Simulation summary

the Boltzmann equation for a metal (r²SCAN, scaled by Ziman's formula, with PBEsol's spin-orbit correction) predicts that ordered Hf0.5Ti0.5SiTe (space group P4mm) (spin-orbit: if heavy) has a ρph(77 K) from Ziman's formula (r2SCAN, with any SOC correction) of 2.35 μΩ-cm.
r²SCAN, from the Fermi surface predicts that Ge1 H1 Rh1 Sr1 (space group P4/mmm) has a mean intraband plasma frequency of 2.43 eV.
r²SCAN, from the optical spectrum predicts that Ge4 Mo3 N9 (space group R3m) has an intraband plasma frequency of 2.24 eV.
DFT (r2SCAN) gives B4 Ga1 N5 (space group I-4m2) a bulk modulus B0 of 338 GPa.
hybrid DFT (HSE06) gives Ga2 Ge1 P4 Zn1 (space group I-4) a theoretical Eg (direct) of 1.88 eV.
DFT (r2SCAN) gives KBaYMoO6 (space group F-43m) a ΔHf of -2.9 eV/atom.
DFT (PBEsol) predicts that Sc1 Se3 Y1 (space group Pnma) has a G-modulus of 32 GPa and a Young modulus of 83 GPa.
DFT (r2SCAN) predicts that a (310) slab of Mn1 S4 Sc2 (space group Fd-3m) has a specific surface energy of 0.8 J m-2.
r²SCAN+rVV10 predicts that Cd1 F5 In1 O1 Zn1 (space group Pca21) has a volumetric mass density of 6.14 g/cc, a decomposition energy (negative if stable) of 33 meV per atom and a cohesive energy (E_coh) of 3.91 eV/atom.
DFT (r2SCAN) gives a (100) slab of Bi1 Fe2 Gd1 O6 (space group Pmc21) (remark: may be polar) a specific surface energy of 1.1 J m-2.
DFT (r2SCAN) predicts that CsRbGa2TaO5(AsO4) (space group Pm) has an optical dielectric constant calculated with r2SCAN of 3.15.
r²SCAN+U, quasi-harmonic to first order predicts that Mo2 O7 Si2 (space group C2/m) has an average linear thermal expansion coefficient at 300 K (r2SCAN+U) of 1.8 ppm/K, a r²SCAN+U average coefficient of linear thermal expansion between 300 and 1000 K of 3.0 ppm/K, a mean Grüneisen coefficient at 300 K using Hubbard-corrected r2SCAN of 0.39 and a product of volumetric thermal expansion coefficient and isothermal bulk modulus at 300 K (r2SCAN+U) of 0.92 MPa/K.
r²SCAN+U predicts that MnGeO3 ilmenite has a volumetric mass density of 5.57 g/cc and a decomposition energy (negative if stable) of -11 meV per atom. When MnGeO3 (orthopyroxene, Pbca) is measured, the density is 4.777 g/cm³ (calculated from lattice constants, X-ray diffraction).
hybrid DFT (HSE06) gives Bi2 Mn2 Sr1 (space group P-3m1) a volume per atom of 31 Å^3/atom.
DFT (r2SCAN) gives Ni2 Sb1 Te2 (space group P63/mmc) a phonon-limited resistivity along the most conductive direction at 300 K of 22.87 μΩ-cm, a ratio of the resistivity along the least conductive direction to that along the most conductive of 3.86, a r2SCAN electron-phonon resistivity at 77 K in the Ziman approximation of 5.69 μΩ-cm, a r2SCAN phonon-limited TCR at 300 K of 0.352 % per K, a Drude momentum relaxation time at T = 300 K calculated with r²SCAN of 13.9 fs and an unscreened plasma frequency ωp from the r²SCAN functional of 3.41 eV.
r²SCAN+U, with HSE06's ε∞ predicts that Fe1 Gd1 O3 (space group R3c) has a static dielectric constant κ of 25.
DFT (r2SCAN) predicts that Ba1 O1 S1 Zn1 (space group P63mc) has a G-modulus of 26 GPa and a Young modulus of 69 GPa.
DFT (r2SCAN) predicts that RbLi2I2Br (space group P-4m2) has an optical dielectric constant calculated with r2SCAN of 3.00.
hybrid DFT (HSE06) gives Li2 S3 Ti1 (space group R-3) an electronic dielectric constant of 8.18, a frequency of the lowest Γ-point optical mode of 115 1/cm, a highest zone-centre vibrational frequency including the LO shift of 447 1/cm, a birefringence Δn at zero frequency of 3.00 and a wavenumber of the lowest infrared-active vibration of 124 1/cm.
DFT (r2SCAN) gives Cr3 Mg2 Mo3 Ni4 O24 (space group Amm2) a volume per atom of 12 Å^3/atom.
DFT (r2SCAN) gives La3PrSn4O14 (space group R-3m) (temperature: 300) a r2SCAN BTE lattice thermal conductivity along c at 300 K of 6.59 W m-1 K-1.
a photodiode's simulation (drift-diffusion, with HSE06's gap and AMSET on r²SCAN's bands) predicts that In2 S4 Zn1 (space group I-4) has a PD bandwidth of 7.32 GHz, a product of 3 dB bandwidth and QE of 7.32 GHz, a photocurrent density at saturation of 361.0 A/cm² and a quantum efficiency η at λ = 355 nm of 100 %.
DFT (r2SCAN) predicts that AlCr(BO3)2 (space group C2/m) (temperature: 300, grain: 20) (remark: without scattering by spins) has a largest principal value of the r2SCAN BTE lattice thermal conductivity tensor at 300 K of 44.20 W m-1 K-1, a directionally averaged lattice thermal conductivity κl at 300 K for a monoisotopic composition (Peierls–Boltzmann equation, r2SCAN) of 35.47 W m-1 K-1, a κL along a at 300 K (BTE, r2SCAN) of 33.02 W m-1 K-1, a κ_lat,b (300 K, BTE, r2SCAN) of 44.20 W m-1 K-1 and a r2SCAN BTE lattice thermal conductivity along c at 300 K of 27.76 W m-1 K-1.
DD-r²SCANH with spin-orbit coupling gives MgAl3GeN5 (space group P21) a DD-r²SCANH direct–fundamental gap difference Eg,dir − Eg of 0.00 eV.
r²SCAN+rVV10 predicts that Cs2W3Mo3Te6 (space group P-6) has a volumetric mass density of 7.58 g/cc, a decomposition energy (negative if stable) of -2 meV per atom and a cohesive energy (E_coh) of 4.78 eV/atom.
DFT (r2SCAN) predicts that C3 Hf4 N1 (space group Pm-3m) has a volumetric mass density of 12.93 g/cc, a decomposition energy (negative if stable) of 2 meV per atom, a cohesive energy (E_coh) of 7.98 eV/atom and a D(EF) of 0.16 per eV per atom.
Meep, on r²SCAN gives Ir2 K1 Ni1 S6 (space group P-31m) a wire-grid polarizer extinction ratio at 193 nm of 26.5 dB and a WGP transmittance at 193 nm of 29 %.
r²SCAN+rVV10 gives Bi2SeS2 (space group R-3m) (temperature: 300) a r2SCAN BTE lattice thermal conductivity along c at 300 K of 0.86 W m-1 K-1. Experimentally, Bi2SeS2 (Pnma) has a thermal conductivity of 0.72 W/(m K) (polycrystal, 98% dense, 295 K, less the electrons' part, laser flash).
DFT (r2SCAN) gives Be1 C1 N2 Si2 (space group I-4m2) (temperature: 300, grain: 20) a largest principal value of the r2SCAN BTE lattice thermal conductivity tensor at 300 K of 279.48 W m-1 K-1, a directionally averaged lattice thermal conductivity κl at 300 K for a monoisotopic composition (Peierls–Boltzmann equation, r2SCAN) of 245.98 W m-1 K-1, a four-phonon scattering rate of heat-carrying phonons normalized to their total rate at 300 K (Boltzmann equation, r2SCAN functional) of 2.0 %, a Λ at κ_cum/κL = 0.5 (r2SCAN phonon BTE, 300 K) of 160.9 nm, a κL along a at 300 K (BTE, r2SCAN) of 279.48 W m-1 K-1 and a κ_lat,b (300 K, BTE, r2SCAN) of 279.48 W m-1 K-1.
an index that was given by hand predicts that Dy1 N2 O1 Ta1 (space group Pna21) (gap: HSE06, wavelength: 193, period: 100, width: 30, height: 150) (remark: with an index that was given by hand) has a WGP transmittance at 193 nm of 28 %, an index of refraction of the film at 193 nm of 2.21 and a film extinction coefficient at 193 nm of 1.17.
r²SCAN, at 300 K with vibrations predicts that Y2RuB6 (space group Pbam) has a V(300 K) from r2SCAN with phonon contributions of 10.82 Å^3/atom.
DFT (r2SCAN) predicts that YRe2SiC (space group Cmcm) has a volume per atom of 16 Å^3/atom.